rock-salt LuS (Fm-3m), (110) surface, 5.6 Å film by PBE+D3(BJ) -> γ_surf 1.43 J m⁻²
Sr₂VTaO₆ (P4/mmm) by GGA-PBEsol (remark: doubtful: it includes the strain energy of another functional's geometry) -> ΔHf -2.96 eV/atom
Ca4P2O (I4/mmm), (100) surface, 11.1 Å film by GGA-PBEsol -> calculated minimum vertical band gap 0.191 eV
(010)-oriented SrCa₃O₄ surface (C2/m), 8.6 Å slab by optB88-vdW -> ionization potential 3.68 eV
IrRhPt₂O₈ (Pmmm) by GGA-PBE -> ΔHf -0.64 eV/atom
alpha-cristobalite SiO₂ (P4₁2₁2) by PET-OMat-S (machine-learned potential) -> volume per atom 15.3 Å^3/atom; vs measured: volume 14.35 Å³/atom (diffraction)
In2PN (P-4m2) by GGA-PBE -> GH 35.79 GPa, isotropic Young's modulus in the Voigt–Reuss–Hill (VRH) scheme 93.64 GPa, E_mix (ref. InP and InN, both F4̄3m) 143.2 meV/atom, Poisson's ratio (Hill) 0.308, longitudinal wave velocity of the polycrystalline aggregate 4.856 km s⁻¹, transverse acoustic velocity vT in polycrystalline form 2.557 km s⁻¹
Pb2SnSeTe2 (Imm2) by r²SCAN -> hole eff. mass (directional harmonic avg.) 0.092 m0
Ga₃AlN₃P (P3m1) by PET-OMat-S (machine-learned potential) -> ΔHf -0.42 eV/atom
Si₂GeO₆ (C222) by PBE+D3 -> volume per atom 14.7 Å^3/atom
Sn₂SSe₃ (P2₁/m), isolated sheet, N = 2 layers by PBEsol+D3(BJ) -> ionization potential 6.00 eV
SnHfO₄ (Cmmm), neutral Hf vacancy (VHf), cell size N_atoms = 24 by GGA-PBEsol -> net μ_spin per cell 3.924 μ_B, maximum atom-resolved spin moment 0.595 μ_B
MgCdZn2Se4 (Pm), Ga substituting for Zn (site 2 of 2), 12.5% Ga by GGA-PBEsol -> unit cell dimension a 7.151 Å, b 4.128 Å, length of lattice vector c 7.172 Å, mean dopant–neighbour distance over the 4 closest atoms 2.571 Å, atomic volume change ΔΩ/Ω0 1.404 %
MnC₂O₆ (P2₁/c), isolated sheet, N = 2 layers by r2SCAN+rVV10 -> maximum atom-resolved spin moment 3.032 μ_B
In₆Te₃Se₂S, isolated sheet by r²SCAN (remark: doubtful) -> ionization potential 5.85 eV
(112̄0)-oriented AuCu surface (P6̄m2), 7.1 Å slab by r²SCAN -> N(E) within ~0.2 eV of EF 0.313 states/eV per atom
Ga2AlAs3 (Imm2), (100) surface, 6.0 Å film by r2SCAN+D3(BJ)-ATM -> calculated bandgap 0.55 eV
RuAl2 (I4/mmm), (110) surface, 8.9 Å film by GGA-PBE -> WF 4.43 eV
(100)-oriented MoFeGa surface (I4mm), 7.1 Å slab by DFT-LDA (remark: doubtful) -> N(E) within ~0.2 eV of EF 1.075 states/eV per atom
(0001)-oriented rhombohedral CdSnO₃ surface, 20.0 Å slab by GGA-PBEsol -> γ_surf 0.58 J m⁻²
(112̄0)-oriented NiAs-type IrSn surface (P6₃/mmc), 4.0 Å slab by GGA-PBEsol (remark: doubtful) -> N(E) within ~0.2 eV of EF 0.987 states/eV per atom
In₄Te₂SeS (Pm), isolated sheet, 1L by PBEsol+D3(BJ) (remark: doubtful) -> electron affinity (EA) 4.26 eV
Bi₅SbSeTe₈ (Cm), isolated sheet, N = 2 layers by PBE+D3 -> ionization potential 4.91 eV
GaAl₃O₆ (R3̄) by HSE -> calculated bandgap 6.80 eV; vs measured: GaAl3O6 (alloy, R-3c): band gap 7.88 eV (film, XPS energy-loss onset)
Sc₂GaAlO₆ (R3), Sn incorporated on the Ga sublattice (SnGa), on 1 of 4 sublattice sites by GGA-PBE -> net μ_spin per cell 0.999 μ_B, maximum atom-resolved spin moment 0.333 μ_B
(001)-oriented scheelite LaNbO₄ surface, 11.5 Å slab by MACE-MPA-0 (machine-learned potential) -> γ_surf 0.68 J m⁻²
NiAl₃ (Cmmm), neutral Al vacancy (VAl) (next to 8 Al and 4 Ni), cell size N_atoms = 32 by GGA-PBEsol -> N(E) within ~0.4 eV of EF 0.401 states/eV per atom
L12 AlFe₃ (Pm3̄m), neutral Al vacancy (VAl), supercell size: 32 atoms, chemical potential limit: Fe-rich by SevenNet-l3i5 (machine-learned potential) -> ΔEf 1.90 eV
Cs₃RbAu₄ (Im3̄m) by DFT-LDA -> transverse acoustic velocity vT in polycrystalline form 1.068 km s⁻¹, Debye temperature (elastic) 111.3 K
BiSbSTe₂ (R3m) by PBE+D3(BJ) -> hole eff. mass (directional harmonic avg.) 0.136 m0
(001)-oriented θ-Al₂O₃ surface (C2/m), 10.9 Å slab by HSE -> electron affinity (EA) 3.36 eV; vs measured: Al2O3 (phase not stated): electron affinity 1 eV
Sn₂SeTe (C2/m) by GGA-PBEsol -> unit cell dimension a 7.505 Å, b 4.329 Å, length of lattice vector c 7.469 Å, density ρ 6.450 g/cc, average nearest-neighbour interatomic distance 3.023 Å, average distance from Te to its 6 nearest neighbors 3.129 Å